orthorhombic ordered Sn0.5Ge0.5Te in Pmn2_1, under 4 GPa by LDA -> DOS at E_F 0.077 states/eV per atom
L12 Ni3Si by MACE-MPA-0 (machine-learned potential) -> lowest q = 0 optical phonon frequency ν_opt (minus sign if imaginary) 166.5 1/cm
triclinic BaGe2O5 in P-1 by SevenNet-0 (machine-learned potential) -> V/N 13 Å^3/atom
SnSi2O6 in C222, +2.4% uniaxial strain along [010], other dimensions held by PBEsol -> E_strain 2.501 meV atom⁻¹, σ (uniaxial, tension positive) 2.372 GPa
tetragonal Al2Th3 in P4/mbm, +3% (001) biaxial strain by PBEsol -> V/N 27 Å^3/atom
rhombohedral ordered Cd0.5Zn0.5Te in R3m, -2.4% (0001) biaxial strain by revTPSS -> calculated direct band gap 0.810 eV
SrSi2-type BaSi2 by PBE+D3(BJ) -> calculated energy band gap 0.0 eV [measured: BaSi2 (orthorhombic, BaSi2 type, Pnma): band gap = 1.3 eV (300 K, indirect; one of two listed values)]
rhombohedral InTe in R3m by MACE-MPA-0+D3(BJ) (machine-learned potential) (remark: without LO-TO splitting) -> maximum zone-center phonon frequency (no LO-TO splitting) 196 1/cm
anatase TiO2 in I41/amd, at 4 GPa by GFN1-xTB (tight binding) -> V/N 10 Å^3/atom [measured: TiO2 (I41/amd) at ambient pressure: volume = 11.17 Å³/atom (diffraction)]
tetragonal CGe2Si in P-4m2, -1% (100) biaxial strain by GFN1-xTB (tight binding) -> DOS within ~0.2 eV of E_F 0.093 states/eV per atom, E_strain 1.956 meV atom⁻¹, half-trace of the in-plane stress tensor (compression negative) -1.742 GPa
hexagonal Ni in P6_3/mmc by EAM (force field) (remark: without LO-TO splitting) -> maximum zone-center phonon frequency (no LO-TO splitting) 316 1/cm
rhombohedral AuPd in R-3m by r2SCAN -> Fermi-surface average of v_F 5.308 10⁵ m/s
tetragonal CoMoNi in I4mm by MACE-MPA-0 (machine-learned potential) -> second-order elastic constant C44 126.2 GPa, ν_VRH 0.335, longitudinal wave speed c_L in a polycrystal 5.393 km/s, v_t (polycrystal) 2.685 km/s, θ_D^el 386.5 K
monoclinic O3SnZn in C2/m, under uniaxial strain of +4.5% in the [001] direction by PET-OMat-S (machine-learned potential) -> E_strain 9.577 meV atom⁻¹, σ (uniaxial, tension positive) 5.179 GPa
hexagonal GaTlY in P-62m by r2SCAN -> DOS within ~0.2 eV of E_F 0.584 states/eV per atom
rhombohedral ordered Ga0.5Al0.5P in R3m by PBE+D3 -> E_form -0.6 eV atom⁻¹
trigonal AgAuB2C2 in P-3m1, -2% (0001) biaxial strain by rev-vdW-DF2 -> DOS within ~0.2 eV of E_F 0.245 states/eV per atom, E_strain 18.63 meV atom⁻¹, half-trace of the in-plane stress tensor (compression negative) -13.89 GPa
3R-Se2W in R3m, under 3 GPa by GFN1-xTB (tight binding) -> calculated direct band gap 2.006 eV [measured: Se2W (P63/mmc) at ambient pressure: smallest direct gap = 1.62 eV (300 K, piezoreflectance)]
Sn5Si7 in Cm, -1% biaxial strain in the (001) plane by r2SCAN -> DOS within ~0.4 eV of E_F 0.066 states/eV per atom, E_strain 2.386 meV atom⁻¹, half-trace of the in-plane stress tensor (compression negative) -1.469 GPa
Janus PtSSe by MS2 -> calculated energy band gap 0.0 eV
trigonal ordered InSe0.75S0.25 in P3m1 by LDA -> calculated energy band gap 0.3 eV
monoclinic ordered Si1.5Ge0.5C in Cm, under 9 GPa by SevenNet-l3i5 (machine-learned potential) -> V/N 13 Å^3/atom
hexagonal HfN in P6_3mc by PET-OMAD-S (machine-learned potential) -> energy relative to the rock-salt phase 406.6 meV atom⁻¹
hcp Cd by revTPSS -> DOS within ~0.2 eV of E_F 0.241 states/eV per atom, Fermi-surface average of v_F 13.37 10⁵ m/s